First-principles data

According to DFT (r2SCAN), BiCu3Co4O12 (space group Im-3) has a computed band gap of 0.10 eV.

At the DFT (r2SCAN) level, ZnGe2As2 (space group I41/amd, no. 141) shows a computed band gap of 0.00 eV.

At the DFT (r2SCAN) level, MgV2O6 (space group C2, no. 5) shows a formation energy of -2.60 eV/atom. Experimentally, MgV2O6 (C2/m) has a formation enthalpy of -2200 kJ/mol (298 K, Kubaschewski's thermochemical tables).

According to r2SCAN+rVV10, Cs2CuAuSe6 (space group C2, no. 5) (gap: HSE06, wavelength: 589, thickness: 500) has a computed Kane energy of the transition across the least direct gap of 0.29 eV.

According to r2SCAN+rVV10, LuAuTe2 (space group P3m1, no. 156) has a volume of 29.8 Å³/atom.

According to r2SCAN+U, Ca2MnVO6 (space group P21/c, no. 14) has a magnetic moment of 0.40 μB/atom.

According to RPBE, Sr5Sm2O8 (space group P-3m1) (compare: mixture) (remark: 4f levels left out) has a volume in RPBE of 19.44 Å³ per atom and a formation energy in RPBE of -2.717 eV per atom.

According to DFT (PBE), SrGa4 (space group I4/mmm, no. 139) has a formation energy of -0.42 eV/atom.